Compound & Space group & System & Functional & Result & measured \\
\hline
NbHfSr2O6 & P4/mmm & - & vdW-DF-cx & density of states within about 0.2 eV of the Fermi level 0.240 states/eV per atom & - \\
SrSnO3 (strontium stannate) & Pm-3m & at p = 20 GPa & optB88-vdW & volume 12.4 Å³/atom & SrSnO3 (Pnma) at ambient pressure: volume = 13.07 Å³/atom (diffraction) \\